Simulation summary

Calculations on cubic barium fluoride (+1.6% uniaxial strain along [111]) with GW (G₀W₀@PBE) yield a calculated smallest direct gap of 9.576 eV. When unstrained BaF2 (Fm-3m) is measured, the smallest direct gap is 11.0 eV (far-UV reflectance).